Calculated properties

KNa2BeF5 (space group I4/mcm) by r2SCAN meta-GGA → electronic permittivity 1.90, lowest optical vibration 70 cm⁻¹, highest vibration at Γ, with the longitudinal shift 921 cm⁻¹, polar coupling factor 1/ε∞ − 1/ε0 0.374
Al₂N₄Sr₃ (space group No. 52) by r²SCAN with independent particles and HSE06's gap, where absorption reaches 1 per μm (remark: by direct transitions alone, 0.56 eV above the indirect gap) → photon energy at which absorption reaches 1 per μm 3.57 eV
MgCuAl2 (space group Cmcm) by r2SCAN meta-GGA → volume 16.2 Å³ per atom; vs experimental value: volume = 16.55 Å³/atom (diffraction)
CuIn₃Se₆Tl₂ (space group No. 160) by r²SCANh → magnetic moment 0.00 μB per atom
Nb2N (space group Pnnm) by r²SCAN, from the Fermi surface → mean plasma frequency 5.21 eV
GeTe₃Y (space group No. 148) by r²SCAN+D4 → magnetic moment 0.00 μB per atom
AlF₆Sc (space group No. 149) by r2SCAN meta-GGA → theoretical band gap 7.35 eV
LuRh3 (space group Pm-3m) by DFT (PBEsol) → volume 15.4 Å³ per atom
BrSbSe (space group No. 156) by r²SCAN+rVV10 → hole mass in the heaviest direction 1.00 mₑ, density-of-states mass of the holes 2.00 mₑ, holes' distance to the next band at their edge 1.68 eV, holes' least distance to the next band, among the states near their edge 1.53 eV, mean hole mass within the layers 1.00 mₑ
Cu₃NiP₂ (space group No. 224) by a learned potential, quasi-harmonic to first order, on a structure that the potential relaxed and DFT didn't → thermal expansion along c at 300 K by a learned potential 14.7 10⁻⁶/K
LaSn (space group No. 123) by DFT (PBE) → formation energy -0.70 eV per atom
La₂STe₂ (space group No. 36) by r²SCAN+rVV10 (remark: without LO-TO splitting) → highest zone-center phonon 258 cm⁻¹
Bi₂CdO₆Sn (space group No. 7) by r2SCAN meta-GGA → density 8.71 g/cm³, energy above competing phases 31 meV/atom, cohesive energy 4.04 eV/atom
LiBr3·2H2O (space group P1) by HSE06 hybrid DFT → theoretical least direct gap 3.48 eV
AlCaH₆Na (space group No. 216) by the Wannier-Mott model (on r²SCAN's masses and permittivity) → binding energy of the exciton by the Wannier-Mott model 0.262 eV, radius of the exciton by the Wannier-Mott model 7.2 Å
CsCl-type MgRh (space group No. 221) by r2SCAN meta-GGA → density 7.16 g/cm³, energy above competing phases -60 meV/atom, cohesive energy 4.04 eV/atom, states at Fermi level 0.45 per eV per atom